Simulation summary

Formula, Space group, Case, Functional, Remark, Result, observed
Bi2Te2Se, -, "neutral Te-on-Se antisite in a sheet, under -1% of biaxial strain in its plane, 35-atom cell", DFT (PBEsol), -, CBM depth below vacuum 4.38 eV, -
ordered TiSi0.5Ge0.5, Pmn2_1, "(100) face, 7.3 Å thick layer", BLYP, -, γ_surf 1.17 J m⁻², -
LuOs3B2, P6/mmm, "Al atom occupying a B lattice site, 1/12 substitution", DFT (PBEsol), -, DOS near E_F (about ±0.4 eV) 0.617 states/eV per atom, -
ordered PtS0.5Se1.5, P3m1, -, PBE+D3(BJ), -, lattice parameter a 3.724 Å; cell parameter along the c axis 9.540 Å, -
W3GeSi5, Fmm2, "neutral vacancy on the W sublattice (next to 3 Ge and 7 Si), 27 atoms/cell", r2SCAN meta-GGA, -, DOS near E_F (about ±0.4 eV) 0.151 states/eV per atom, -
Li2Sn5, P4/mbm, "Ga atom occupying a Li lattice site, 1/8 substitution", DFT (PBEsol), doubtful, substitution energy E_sub 1.05 eV, -
InGaNAs, R3m, "(11-20) surface, 3.6 Å film", PET-MAD-S 1.6 (machine-learned potential), -, γ_surf 0.00 J m⁻², -
NaBiAsBr, R3m, "sheet, 3 layers", PBE+D3(BJ), -, mean NN distance 2.777 Å; thickness between the outermost atoms 20.07 Å; average layer-to-layer distance 7.598 Å, -
Pb2CGe, R3m, "(11-20) surface, 8.1 Å film", DFT (PBEsol), "doubtful: the cells may differ in a second way, such as a distortion that only some of them made, so their differences needn't come from the stated change", γ_surf -0.04 J m⁻², -
Mn2FeCo2Ni7, Pm, -, MEAM (force field), -, K_0 185 GPa, -
ordered Zr0.5Ti0.5PtSi, Pmn2_1, -, DFT (PBEsol), -, enthalpy of formation -1.15 eV/atom, -
ordered Ge0.125Si0.875, Amm2, "neutral Li in an interstitial position, supercell of 32 atoms, under silicon-rich conditions", PET-OMAD-S (machine-learned potential), -, energy of formation 0.08 eV, -
Al6S7, P2_1/m, -, PET-OMat-S (machine-learned potential), -, volume 18.6 Å³ per atom, -
AgCoAl, I4mm, "(100) face, 7.2 Å thick layer", r2SCAN meta-GGA, -, theoretical band gap 0.00 eV, -
CdNiS2, P3m1, -, DFT (PBE), "doubtful: the average over energy may be far from the value at the Fermi level itself, and can even change the other way", DOS near E_F (about ±0.4 eV) 0.685 states/eV per atom; spin polarization around the Fermi energy -32.57 %, -
Si2CGe, R3m, "(11-20) face, 3.4 Å thick layer", DFT (PBE), -, theoretical band gap 0.64 eV, -
BiTaO4, I4_1/amd, -, HSE06@PBE, -, theoretical band gap 4.03 eV, "BiTaO4 (P-1): band gap = 3.06 eV (powder, UV-vis diffuse reflectance)"
Pb2ZrTiO6, Amm2, "N substituting for O (next to 2 Zr), 16.7% N", r2SCAN meta-GGA, -, total magnetization of the cell 0.982 μ_B; maximum site-projected spin moment 0.550 μ_B, -
SbTaS2Se2, P-6m2, "neutral Sb-on-Se antisite, 24-atom cell, from the pure elements", PBE+D3(BJ), -, energy of formation 1.08 eV, -
ordered Na0.75Li0.25CuO, Imm2, -, MACE-MPA-0 (machine-learned potential), doubtful: the cell and its end members may not have kept one structure, "energy of mixing ΔE_mix (reference states: LiCuO and NaCuO, both in space group I4/mmm) 30.94 meV/atom", -
ordered AlP0.4As0.6, R3m, -, SevenNet-0 (machine-learned potential), -, volume 22.4 Å³ per atom, -
Sc3C2F, P-3m1, "neutral Sc vacancy (6-fold site), 24-atom cell, from the pure elements", DFT (PBEsol), -, energy of formation 8.86 eV, -
ZrMoS4, P-6m2, "neutral Mo-on-Zr antisite, 24-atom cell", PBE+D3(BJ), -, mean radial displacement of the defect's first coordination shell (positive outward) -0.113 Å; greatest distance moved by any host atom 0.115 Å, -
ZrO2, -, "(100) slab, roughly 9 Å in thickness, outermost Zr sites occupied by Hf", DFT (PBEsol), -, theoretical direct band gap 3.283 eV, -